Calculated properties

GeSiC (I-4m2), -1.5% biaxial strain in the (001) plane by r2SCAN meta-GGA => lattice constant a 3.332 Å, lattice constant c 14.88 Å, density 4.534 g/cm³, mean distance to the nearest neighbour 2.018 Å, shortest distance from C to its first shell of neighbours 1.951 Å, longest distance from C to its first shell of neighbours 2.019 Å
TaHfSeTe3 (Pm) by r²SCAN+rVV10 => lattice constant a 6.529 Å, lattice constant b 3.762 Å, lattice constant c 6.722 Å, density 8.260 g/cm³, mean distance to the nearest neighbour 2.719 Å, β of the conventional cell 90.51 °
Ge6SSe4Te (Cm), at 1.5 GPa by HSE06 hybrid DFT => lattice constant a 21.59 Å, lattice constant b 3.923 Å, lattice constant c 6.771 Å, density 5.547 g/cm³, mean distance to the nearest neighbour 2.602 Å, shortest distance from S to its first shell of neighbours 2.502 Å
Al3InSbAs3 (P3m1) by HSE06 hybrid DFT => lattice constant a 4.164 Å, lattice constant c 13.71 Å, density 4.373 g/cm³, mean distance to the nearest neighbour 2.500 Å, shortest distance from In to its first shell of neighbours 2.595 Å, longest distance from In to its first shell of neighbours 2.812 Å
Fe6CSi2 (P-62m), spin-paired calculation by r2SCAN meta-GGA => lattice constant a 6.262 Å, lattice constant c 2.572 Å, density 7.668 g/cm³, mean distance to the nearest neighbour 2.145 Å
Au2PdF5 (C2/m), uniaxial strain ε = +2% along [100] by r²SCAN+D3(BJ) => lattice constant a 6.720 Å, lattice constant c 4.184 Å, density 8.077 g/cm³, mean distance to the nearest neighbour 2.047 Å, mean transverse strain -0.753 %
hcp Kr (P63/mmc) by r²SCAN+D3(BJ) => lattice constant a 4.026 Å, lattice constant c 6.576 Å, density 3.015 g/cm³, mean distance to the nearest neighbour 4.026 Å [expt.: Kr (solid, Fm-3m): density = 3000 kg/m³ (solid at low temperature)]
Re3TaTi (Fmm2), under biaxial strain of -3.6% in the (001) plane by r2SCAN meta-GGA => lattice constant a 3.013 Å, lattice constant b 4.357 Å, lattice constant c 22.61 Å, density 17.62 g/cm³, mean distance to the nearest neighbour 2.649 Å, shortest distance from Ta to its first shell of neighbours 2.649 Å
CuTiO3 (P-1) by DFT (PBEsol) => lattice constant a 4.877 Å, lattice constant b 5.104 Å, lattice constant c 5.221 Å, density 5.061 g/cm³, mean distance to the nearest neighbour 1.883 Å
BiAg5O5 (C2/m), under biaxial strain of +0.8% in the (001) plane by r2SCAN meta-GGA => lattice constant a 11.53 Å, lattice constant b 4.439 Å, lattice constant c 7.092 Å, density 8.523 g/cm³, mean distance to the nearest neighbour 2.198 Å, shortest distance from O to its first shell of neighbours 2.110 Å
C8H20Cl4Se2Sn (P2_1/c), pressurized to 2 GPa by r²SCAN+D3(BJ) => lattice constant a 6.746 Å, lattice constant b 11.01 Å, lattice constant c 9.874 Å, density 2.441 g/cm³, mean distance to the nearest neighbour 1.331 Å, shortest distance from Se to its first shell of neighbours 1.956 Å [expt.: C8H20Cl4Se2Sn (P21/c): a = 7.124, b = 11.536, c = 10.243 Å (single crystal, 120 K, single-crystal X-ray diffraction, on the paper's own axes)]
Sc2CI2 (P-3m1), under biaxial strain of -1% in the (0001) plane by HSE06+D3 => lattice constant a 3.596 Å, lattice constant c 10.23 Å, density 5.158 g/cm³, mean distance to the nearest neighbour 2.601 Å, shortest distance from Sc to its first shell of neighbours 2.389 Å, longest distance from Sc to its first shell of neighbours 2.389 Å
GaFeU (P-62m), uniaxial strain ε = +2.4% along [0001] by DFT (PBEsol) => lattice constant a 6.371 Å, lattice constant c 4.010 Å, density 12.85 g/cm³, mean distance to the nearest neighbour 2.565 Å, shortest distance from Fe to its first shell of neighbours 2.493 Å, longest distance from Fe to its first shell of neighbours 2.763 Å [expt.: unstrained GaFeU (Fe2P type, P-62m): a = 6.731 Å]
Ga4CuCo5 (P4/mmm) by DFT (PBEsol) => lattice constant a 2.855 Å, lattice constant c 14.07 Å, density 9.223 g/cm³, mean distance to the nearest neighbour 2.446 Å
CuPdAsO (P4/nmm), under biaxial strain of -0.75% in the (001) plane by r2SCAN meta-GGA => lattice constant a 3.888 Å, lattice constant c 8.680 Å, density 6.603 g/cm³, mean distance to the nearest neighbour 2.222 Å, shortest distance from O to its first shell of neighbours 1.972 Å, longest distance from O to its first shell of neighbours 1.972 Å
C5H9NO3S (P1), pressurized to 4.5 GPa by r²SCAN+D3(BJ) => lattice constant a 4.704 Å, lattice constant b 5.360 Å, lattice constant c 6.080 Å, density 1.865 g/cm³, mean distance to the nearest neighbour 1.136 Å, longest distance from O to its first shell of neighbours 1.254 Å [expt.: C5H9NO3S (P1): a = 5.09, b = 5.884, c = 6.521 Å (295 K, X-ray diffraction, on the paper's own axes)]
Cu2CdGeS3Se (Cm) by HSE06 hybrid DFT => lattice constant a 7.913 Å, lattice constant b 7.884 Å, lattice constant c 6.629 Å, density 4.844 g/cm³, mean distance to the nearest neighbour 2.316 Å, β of the conventional cell 126.1 °
NpNa5O6 (C2/m) by r2SCAN meta-GGA => lattice constant a 5.783 Å, lattice constant b 9.940 Å, lattice constant c 5.712 Å, density 4.832 g/cm³, mean distance to the nearest neighbour 2.163 Å, β of the conventional cell 110.3 ° [expt.: a = 5.829, b = 9.996, c = 5.758 Å (298 K, powder X-ray diffraction, on the paper's own axes)]
C4N4O4Si (P2_1/c) by r²SCAN+D3(BJ) => lattice constant a 10.37 Å, lattice constant b 7.106 Å, lattice constant c 9.856 Å, density 1.814 g/cm³, mean distance to the nearest neighbour 1.215 Å, β of the conventional cell 98.39 °
Zn4CuCaBaGe3 (P-4m2) by r2SCAN meta-GGA => lattice constant a 4.275 Å, lattice constant c 21.59 Å, density 6.062 g/cm³, mean distance to the nearest neighbour 2.676 Å, shortest distance from Zn to its first shell of neighbours 2.446 Å, longest distance from Zn to its first shell of neighbours 2.735 Å
trigonal K2GeF6 by DFT (PBEsol) => lattice constant a 5.629 Å, lattice constant c 4.645 Å, density 3.450 g/cm³, mean distance to the nearest neighbour 2.046 Å, shortest distance from F to its first shell of neighbours 1.820 Å, longest distance from F to its first shell of neighbours 1.820 Å [expt.: a = 5.62, c = 4.65 Å (Debye-Scherrer X-ray powder diffraction), density = 3.32 g/cm³]
SiCl4 (I-43m) by HSE06+D3 => lattice constant a 7.159 Å, density 1.538 g/cm³, mean distance to the nearest neighbour 2.016 Å, shortest distance from Cl to its first shell of neighbours 2.016 Å, longest distance from Cl to its first shell of neighbours 2.016 Å [expt.: SiCl4 (phase not stated): density = 1.9 g/cm³ (solid)]
C34H42N6NiS4 (P-1), pressurized to 3 GPa by r²SCAN+D3(BJ) => lattice constant a 6.198 Å, lattice constant c 15.81 Å, density 1.639 g/cm³, mean distance to the nearest neighbour 1.161 Å, shortest distance from C to its first shell of neighbours 1.077 Å, longest distance from C to its first shell of neighbours 1.459 Å
Ti2InN (P63/mmc) by r2SCAN meta-GGA => lattice constant a 3.073 Å, lattice constant c 14.04 Å, density 6.495 g/cm³, mean distance to the nearest neighbour 2.318 Å, shortest distance from Ti to its first shell of neighbours 2.099 Å, longest distance from Ti to its first shell of neighbours 2.099 Å [expt.: a = 3.07, c = 13.97 Å (hexagonal), density = 6.54 g/cm³ (theoretical density from lattice parameters)]
C6H4N2Se (P2_1/c) by r²SCAN+D3(BJ) => lattice constant a 7.630 Å, lattice constant c 10.96 Å, density 1.981 g/cm³, mean distance to the nearest neighbour 1.197 Å, β of the conventional cell 108.4 °, shortest distance from C to its first shell of neighbours 1.081 Å
Zr2TiWN4 (C2/m) by r2SCAN meta-GGA => lattice constant a 10.20 Å, lattice constant b 3.136 Å, lattice constant c 5.559 Å, density 8.958 g/cm³, mean distance to the nearest neighbour 2.165 Å, β of the conventional cell 101.4 °
Al3Ni (Pmmm) by r2SCAN meta-GGA => lattice constant a 2.783 Å, lattice constant b 3.628 Å, lattice constant c 5.445 Å, density 4.217 g/cm³, mean distance to the nearest neighbour 2.609 Å, shortest distance from Ni to its first shell of neighbours 2.619 Å [expt.: Al3Ni (ε, Pnma): density = 3.95 g/cm³]
FeRuNaP2 (F222), I-4m2 configuration by r2SCAN meta-GGA => lattice constant a 5.517 Å, lattice constant b 5.518 Å, lattice constant c 9.531 Å, density 5.536 g/cm³, mean distance to the nearest neighbour 2.411 Å
Fe3VTa2 (R-3m), magnetic moments in a 120° arrangement by DFT (PBEsol) => lattice constant a 4.877 Å, lattice constant c 11.20 Å, density 12.53 g/cm³, mean distance to the nearest neighbour 2.461 Å
Sc2Se3 (Fddd), under biaxial strain of +1% in the (001) plane by HSE06 hybrid DFT => lattice constant a 7.804 Å, lattice constant b 10.98 Å, lattice constant c 22.95 Å, density 4.412 g/cm³, mean distance to the nearest neighbour 2.687 Å, shortest distance from Se to its first shell of neighbours 2.686 Å [expt.: Sc2Se3 (Fddd): a = 7.668, b = 10.846 Å (diffraction cell quoted from ICSD 651804, on the paper's own axes); unstrained Sc2Se3 (Sc2S3 type, orthorhombic, Fddd): density = 4.55 g/cm³ (298 K)]
Co3Zr4As6P2 (P-4m2) by DFT (PBE) => lattice constant a 3.813 Å, lattice constant c 17.30 Å
AlB2N2P (P3m1) by HSE06 hybrid DFT => lattice constant a 2.963 Å, lattice constant c 14.79 Å, density 3.176 g/cm³, mean distance to the nearest neighbour 1.703 Å, shortest distance from B to its first shell of neighbours 1.519 Å, longest distance from B to its first shell of neighbours 1.964 Å